DFT results

r2SCAN+rVV10 run on Co in Fm3̄m, No. 225 finished: bulk modulus = 223 GPa [experiment: bulk modulus = 182 GPa (300 K)]
DFT (PBEsol) run on Sr₂HfRuO₆ in I4/m, No. 87 finished: density of states within about 0.2 eV of the Fermi level = 0.267 states/eV per atom, spin polarisation near the Fermi level = -94.65 %
GW (G0W0 from PBE) run on PbSnO₃ in Amm2, No. 38 finished: calculated smallest direct gap = 2.912 eV [experiment: PbSnO3 (Fd-3m): band gap = 2.8 eV (powder, UV-vis diffuse reflectance)]
HSEsol run on Ba₂SbTaO₆ in Fm3̄m, No. 225, at 2.5 GPa finished: calculated band gap = 2.47 eV
HSE06@PBE run on La₈N₄S₃Se₃ in Pm, No. 6, -0.75% biaxial strain in the (001) plane finished: calculated smallest direct gap = 2.413 eV
LDA (VWN) run on BiGaSe₂Te in R3m, No. 160 finished: calculated band gap = 0.00 eV
DFT (PBE) run on Sr₃Ti₂SnO₉ in P4/mmm, No. 123, +3% biaxial strain in the (001) plane finished: lattice constant a = 4.126 Å, lattice constant c = 11.78 Å, density = 5.145 g/cm³, mean distance to the nearest neighbour = 2.162 Å, shortest distance from Sn to its first shell of neighbours = 2.057 Å, longest distance from Sn to its first shell of neighbours = 2.063 Å
DFT-LDA run on rutile GeO₂ (remark: doubtful: it includes the strain energy of another functional's geometry) finished: energy of formation = -2.04 eV per atom [experiment: formation enthalpy = -580 kJ/mol (α, tetragonal)]